Computed values

FrCsS in P4/nmm, (101) surface; HSE06, as a correction to r2SCAN+rVV10; E_vac − E_VBM (HSE06) 3.11 eV; electron affinity χ of the lowest-energy surface calculated with HSE06 0.53 eV
Co4Ni4PtAl(151) surface in Cmmm; r²SCAN; electron work function 4.98 eV
CaAgP in P63/mmc; PBEsol; volume per atom 20.2 Å³/atom; vs measured: CaAgP (P-62m): volume = 19.93 Å³/atom (diffraction)
AlTi2O5F in I4/m; HSE06; calculated lowest direct bandgap 4.10 eV
RuW2O6 in P4_2/mnm; r²SCAN; calculated lowest direct bandgap 0.47 eV
PdAg2 in C2/m; r²SCAN; B0 127 GPa
LaCuAl3 in P2_1/m; r²SCAN; magnetic moment per atom 0.00 μB/atom
Ra2ScZrO5F in P4mm; HSE06; E_f -3.40 eV per atom
Zn5Ga16Si3As24 in P2; r²SCAN; crystal density 5.15 g/cc; decomposition energy (negative if stable) 25 meV atom⁻¹; crystal binding energy relative to isolated atoms 3.19 eV per atom; N(EF) 0.17 per eV per atom
Ni2CuP2(010) surface in Cmcm, slab: large; learned potential, on a structure that it relaxed and DFT didn't; hydrogen adsorption energy predicted by a machine-learning interatomic potential on a structure optimised by the potential rather than by DFT -0.41 eV; sulfur adsorption energy predicted by a machine-learning interatomic potential on a structure optimised by the potential rather than by DFT -0.33 eV; ΔΔE_ads(H − S) with both relaxation and energies from a machine-learning interatomic potential and no DFT relaxation -0.08 eV
Zr4N5 in I4/m; r²SCAN; magnetic moment per atom 0.00 μB/atom
GeI2 in P6_3/m; HSE06; calculated lowest direct bandgap 1.20 eV; vs measured: GeI2 (P-3m1): band gap = 2.59 eV (optical measurement)
Ta3Be2B4 in C2/m; r²SCAN; B0 276 GPa
Th3Au4Sn4 in I-42m; r²SCAN; E_f -0.58 eV per atom
CrRhO3(01-12) surface in R-3; r2SCAN+U; E_surf 1.63 J m⁻²
ZnNiMnO4 in Imma; r2SCAN+U; max. atomic moment 2.64 μ_B; magnetization 0.16 T; ferromagnetic stabilization energy relative to the lowest competing magnetic order -34 meV per magnetic atom; vs measured: ZnNiMnO4 (spinel, Fd-3m): saturation moment per atom = 0.124 μB (4.2 K)